First-principles data

Compound & Space group & System & measured & Functional & Remark & Result \\
\hline
Cu4GaVO8 & I-4m2, No. 119 & - & - & PET-OMat-S (machine-learned potential) & - & atomic volume 11.6 Å^3/atom \\
Zr5CuSn3 & P63/mcm & +3% uniaxial strain along [0001], other dimensions held & - & r²SCAN & - & electronic DOS in a window of about ±0.4 eV centered on the Fermi energy 0.777 states/eV per atom; E_strained − E_unstrained 11.54 meV per atom; uniaxial tensile stress (negative in compression) 5.726 GPa \\
Mo3ZnN & Pm-3m, No. 221 & - & - & PET-OMat-S (machine-learned potential) & - & G_Hill 105.9 GPa; isotropic Young's modulus in the Voigt–Reuss–Hill (VRH) scheme 276.6 GPa; second-order elastic constant C11 460.4 GPa; second-order elastic constant C12 126.6 GPa; second-order elastic constant C44 77.38 GPa; VRH Poisson's ratio 0.306 \\
HfZrS2Se2 & - & two-dimensional crystal, +1.5% biaxial strain in its plane & - & PBE0@PBE & - & electron affinity (EA) 4.39 eV \\
cubic tin monotelluride & - & +2% biaxial strain in the (001) plane & - & LDA & - & E_strained − E_unstrained 10.33 meV per atom; mean in-plane stress (negative in compression) 2.599 GPa \\
VNbO5 & Pm, No. 6 & - & - & GGA-PBEsol & - & minimum first-shell distance around Nb 1.877 angstrom; d_max from Nb to its first coordination shell 2.103 angstrom \\
Ge4SSe3 & Pm & - & GeS0.25Se0.75 (alloy, Pnma): band gap = 1.27 eV (nanostructure, diffuse reflectance) & LDA (VWN) & - & calculated band gap Eg 0.71 eV \\
IrCu & Cmmm & - & - & vdW-DF-C09 & - & atomic volume 13.3 Å^3/atom \\
Co & Fm-3m & - & saturation moment per atom = 1.7 μB (close-packed cubic) & r²SCAN & - & total magnetic moment per atom 1.84 μB per atom \\
scandium(III) phosphate & I-4, No. 82 & - & - & MACE-MPA-0 (machine-learned potential) & - & wavenumber of the lowest-lying optical phonon at the Brillouin zone centre (negative if imaginary) 46.65 1/cm \\
ZrPtS4 & P2/m, No. 10 & -1.6% biaxial strain in the (100) plane & - & PBE+D3(BJ) & - & wavenumber of the lowest-lying optical phonon at the Brillouin zone centre (negative if imaginary) -118.2 1/cm \\
MgCd2ZnO4 & P3m1, No. 156 & - & - & GGA-PBE & without LO-TO splitting & ω_max(Γ) 576 1/cm \\
GaAl2BN4 & Cm, No. 8 & - & - & MACE-MPA-0 (machine-learned potential) & without LO-TO splitting & ω_max(Γ) 880 1/cm \\
Sn2BiNbO6 & P4/mmm, No. 123 & - & - & MS2 & - & calculated band gap Eg 0.00 eV \\
HfZrBi2ICl & - & two-dimensional crystal & - & HSE03 & doubtful: this k-mesh is coarse for a metal & electron work function 4.32 eV \\
SrAl2SnO6 & Imm2, No. 44 & - & - & MACE-MPA-0 (machine-learned potential) & - & atomic volume 10.9 Å^3/atom \\
Zr3Nb2C5 & I4/mmm, No. 139 & - & - & r²SCAN & - & atomic volume 12.4 Å^3/atom \\
ZrSSe & P3m1, No. 156 & +1.2% uniaxial strain along [11-20] & - & PBE+D3(BJ) & - & atomic volume 23.3 Å^3/atom \\
zirconium(IV) silicate & P2/c, No. 13 & on the lattice of ZrTiO4 & unstrained ZrSiO4 (I41/amd): band gap = 7.1 eV (estimate from synchrotron-excited luminescence spectra) & GGA-PBEsol & - & calculated band gap Eg 3.37 eV \\
WPtS2Te2 & Cm, No. 8 & - & - & PET-MAD-S 1.6 (machine-learned potential) & - & E_form -0.40 eV/atom \\
molybdenum mononitride & P6_3/mmc, No. 194 & - & MoN (P63mc): volume = 10.01 Å³/atom (diffraction) & AM05 & - & atomic volume 9.8 Å^3/atom \\
NiVP2O8 & P2_1/m, No. 11 & - & - & PBE+U & - & atomic volume 11.7 Å^3/atom \\
SrCr3Bi4O12 & Im-3, No. 204 & - & - & r²SCAN & - & total magnetic moment per atom 0.17 μB per atom \\
LaScN2 & P4/mmm, No. 123 & on the lattice of LaLuN2 & - & MACE-MPA-0 (machine-learned potential) & - & wavenumber of the lowest-lying optical phonon at the Brillouin zone centre (negative if imaginary) -344.9 1/cm \\
awaruite (FeNi3) & - & - & - & GGA-PBE & - & bulk modulus B0 194 GPa \\
K6BiSbO8 & P2 & - & - & GGA-PBE & - & hole effective mass mh* harmonically averaged over directions 4.572 m₀ \\
stannic sulfide & - & two-dimensional crystal & - & GGA-PBE & - & electron affinity (EA) 5.23 eV \\
rock-salt strontium monoselenide & - & -2.4% uniaxial strain along [001] & unstrained SrSe (Fm-3m): volume = 30.23 Å³/atom (diffraction) & PBE+D3(BJ) & - & atomic volume 29.3 Å^3/atom \\
Ga2AsSb & R3m & - & - & SevenNet-0 (machine-learned potential) & - & atomic volume 26.8 Å^3/atom \\
Mn2HgGe & Pmmm, No. 47 & - & - & r²SCAN & - & calculated band gap Eg 0.00 eV \\
tantalum(V) oxide & Cmmm, No. 65 & - & - & PET-OMAD-S (machine-learned potential) & - & wavenumber of the lowest-lying optical phonon at the Brillouin zone centre (negative if imaginary) 19.19 1/cm \\
InAlPAs & R3m, No. 160 & - & - & r²SCAN & - & a 4.090 angstrom; unit cell dimension c 40.23 angstrom; ρ_calc 4.234 g/cc; mean distance to the closest neighbouring atom 2.466 angstrom \\